First-principles data

| crystal | symmetry | system | method | remark | result | expt. |
|---|---|---|---|---|---|---|
| 3C-SiC | - | - | r2SCAN | doubtful: it includes the strain energy of another functional's geometry | formation energy per atom -0.36 eV per atom | formation enthalpy -73.1 kJ/mol (give or take 0.033, at 298 K) |
| GeBi2Te4 | - | two-dimensional crystal | WC | - | IP 5.25 eV | - |
| V2PBr | Amm2 | P = 2.5 GPa | r2SCAN | - | electronic density of states near the Fermi level (within about 0.4 eV) 0.542 states/eV per atom; spin polarisation of the electronic states near the Fermi level 19.74 %; maximum local spin moment 1.471 Bohr magnetons | - |
| W2AgPt | Pmm2 | - | EAM (force field) | - | lowest Γ-point phonon frequency excluding acoustic modes (imaginary reported as negative) 28.66 1/cm | - |